DFT results

trigonal V₂S₃Se (P3m1), lattice fixed to that of Cr₂S₃Se
functional: HSE06+D3(BJ)
magnetic moment: 0.3 μB per atom

triclinic C₁₆H₁₂N₈S₂ (P-1)
functional: rVV10
volume per atom: 10 Å^3/atom
observed: volume = 10.72 Å³/atom (153 K, diffraction)

orthorhombic CsAuHgSe₂ (Cmme)
functional: MACE-MPA-0 (machine-learned potential)
remark: without LO-TO splitting
top zone-centre optical mode: 213 1/cm

Na2Ba2UO2S4 (P-1)
functional: r2SCAN meta-GGA
first-shell Na bond distance (max.): 2.392 Å